Calculated properties

r²SCAN+rVV10 run on Tl₂AgSrBr₅ [Cmc2₁] finished: theoretical E_g = 3.19 eV
HSE06 run on ZnGeAsP [I4̄2d], randomly substituted solid solution finished: theoretical E_g = 1.64 eV
HSE06 run on GdAlₓGa₁₋ₓO₃ (x = 0.125) [Pnma], randomly substituted solid solution finished: theoretical E_g = 5.91 eV
HSE06 run on ZnVCrO4 [I41/a], random alloy finished: theoretical E_g = 2.88 eV
HSE06 run on YₓBi₁₋ₓVO₄ (x = 0.625) [I4₁/amd], randomly substituted solid solution finished: theoretical E_g = 4.16 eV
HSE06 run on CdS₁₋ₓTeₓ (x = 0.375) [P6₃mc], randomly substituted solid solution finished: theoretical E_g = 1.62 eV
r²SCAN+rVV10 run on HoTmGeBr₂ [P3m1] (remark: 4f levels left out) finished: theoretical E_g = 0.24 eV
r2SCAN run on NiPdAs [P6̄2m] finished: theoretical E_g = 0.00 eV
HSE06 run on Sc0.875Y0.125VO4 [I41/amd], random alloy finished: theoretical E_g = 4.19 eV
HSE06 run on LaVₓRh₁₋ₓO₃ (x = 0.5) [P2₁/c], randomly substituted solid solution finished: theoretical E_g = 2.12 eV
r²SCAN+rVV10 run on MnSbSe4 [P2/m] finished: theoretical E_g = 0.00 eV
HSE06 run on SiₓCr₁₋ₓSe₂ (x = 0.875) [P2₁/c], randomly substituted solid solution finished: theoretical E_g = 1.36 eV
r²SCAN+rVV10 run on CaYRh [I4mm] finished: theoretical E_g = 0.00 eV
r²SCAN+rVV10 run on cristobalite-like GeSe₂ [I4̄2d] finished: theoretical E_g = 1.80 eV; vs expt.: GeSe2 (amorphous, glass): optical gap = 2.24 eV (approximate)
HSE06 run on (TiₓAl₁₋ₓ)₂O₃ (x = 0.75) [P1̄], randomly substituted solid solution finished: theoretical E_g = 1.91 eV
HSE06 run on Sc₂Te₁.₈₇₅S₁.₁₂₅ [Fddd], randomly substituted solid solution finished: theoretical E_g = 0.83 eV
HSE06 run on PtₓHf₁₋ₓSe₂ (x = 0.952) [P3̄m1], randomly substituted solid solution finished: theoretical E_g = 0.31 eV
HSE06 run on GdVₓTi₁₋ₓO₃ (x = 0.625) [Pnma], randomly substituted solid solution finished: theoretical E_g = 1.02 eV
HSE06 run on LiNbₓTa₁₋ₓO₃ (x = 0.375) [R3c], randomly substituted solid solution finished: theoretical E_g = 5.14 eV
HSE06 run on Sn(O₁₋ₓSₓ)₂ (x = 0.131) [P4₂/mnm], randomly substituted solid solution finished: theoretical E_g = 1.19 eV
HSE06 run on La₂MgRh₀.₂₅Ti₀.₇₅O₆ [P2₁/c], randomly substituted solid solution finished: theoretical E_g = 1.79 eV
r2SCAN run on KPa(AsO₄)₂ [P3̄m1] finished: theoretical E_g = 2.91 eV
r2SCAN run on Ca₃Ti₂O₇ [Cmc2₁] finished: theoretical E_g = 2.90 eV; vs expt.: band gap = 3.94 eV (single crystal, 300 K, optical absorption)
r²SCAN+rVV10 run on GaSnON [Pca2₁] finished: theoretical E_g = 2.20 eV